DFT results

anatase TiO2 (I41/amd, tetragonal) / SevenNet-0+D3(BJ) (machine-learned potential) / volume per atom: 11.5 Å³/atom; vs experimental value: volume 11.37 Å³/atom (298 K, diffraction)
CoPd (C2/m) / r2SCAN / volume per atom: 13.1 Å³/atom
tetragonal ordered Hg0.5Zn0.5Te (P-4m2, tetragonal) / PBE / volume per atom: 33.0 Å³/atom
tetragonal NbH5 (I4/m, tetragonal) / r²SCAN+D3(BJ) / volume per atom: 5.9 Å³/atom
tetragonal ordered Ni3Ge0.5Si0.5 (P4/mmm, tetragonal), -2% biaxial strain in the (001) plane / PBEsol / volume per atom: 10.5 Å³/atom
zinc-blende HfC / PBE / volume per atom: 16.0 Å³/atom
monoclinic Pd2HgAg (C2/m, monoclinic), -2% biaxial strain in the (010) plane / PBE / volume per atom: 17.1 Å³/atom
tetragonal ordered Sr0.5Ca0.5TiO3 (I-42m, tetragonal) / CHGNet 0.3.0 (machine-learned potential) / volume per atom: 11.9 Å³/atom